Simulation summary

We ran AM05 on cubic TaAg₃ (space group Pm3̄m) (+1.5% uniaxial strain along [111]) and found that its volume is 17.2 A^3/atom. We ran r2SCAN meta-GGA on Co7Ni (space group Pmm2) (-0.75% biaxial strain in the (001) plane) and found that its DOS near EF (about ±0.2 eV) is 0.764 states/eV per atom, its degree of spin polarisation around EF is -68.53 %, its highest spin magnetic moment among all atomic sites is 1.831 Bohr magnetons, its E(ε) − E(0) is 1.321 meV atom⁻¹ and its average in-plane stress (tensile positive) is -2.851 GPa. We ran DFT (PBEsol) on trigonal CaCd₂P₂ (space group P3̄m1) (at 3 GPa) and found that its volume is 20.8 A^3/atom. Experimentally, CaCd2P2 (P-3m1) at ambient pressure has a volume of 22.28 Å³/atom (diffraction). When NaCl-type SrTe (+1.6% biaxial strain in the (001) plane) is calculated with r2SCAN meta-GGA (remark: doubtful), the average electron effective mass is 0.37 mₑ. When monoclinic YLaSi₂O₇ (space group C2) is calculated with DFT (PBE), the average electron effective mass is 0.63 mₑ. When a sheet of Sc2Se2Te is calculated with DFT (PBEsol) (remark: without LO-TO splitting), the maximum zone-center phonon frequency (no LO-TO splitting) is 277 cm⁻¹. We ran PET-OMAD-S (machine-learned potential) on In2GaAlN4 (space group I-42m) and found that its volume is 13.1 A^3/atom. When orthorhombic CsNbWO₆ (space group Imma) is calculated with DFT (PBEsol), the unit cell dimension a is 7.305 Å, the lattice constant b is 7.375 Å, the c is 10.41 Å, the mass density is 5.990 g/cm^3 and the mean nearest-neighbour (NN) spacing is 2.060 Å. When HfPtSe4 (space group P2/m) (+1.6% biaxial strain in the (100) plane, other dimensions held) is calculated with PBE+D3(BJ), the E(ε) − E(0) is 4.341 meV atom⁻¹ and the average in-plane stress (tensile positive) is 2.052 GPa. We ran DFT (PBE) on a sheet of Ge2SSe3 (on the lattice of Hf2SSe3) and found that its mean nearest-neighbour (NN) spacing is 2.576 Å, its vertical height h between the lowest and highest atoms is 3.049 Å and its avg. NN distance at the Ge site (6 neighbors) is 2.599 Å. When rhombohedral TiHf₃C₃N (space group R3m) (+1% biaxial strain in the (0001) plane) is calculated with DFT (PBEsol), the volume is 11.7 A^3/atom. We ran DFT (PBE) on orthorhombic Sn₃SiGe₄ (space group Amm2) (+0.8% uniaxial strain along [001]) and found that its unit cell dimension a is 4.277 Å, its lattice constant b is 8.564 Å, its c is 12.29 Å, its mass density is 4.978 g/cm^3, its mean nearest-neighbour (NN) spacing is 2.569 Å and its min. Sn–1NN distance is 2.635 Å.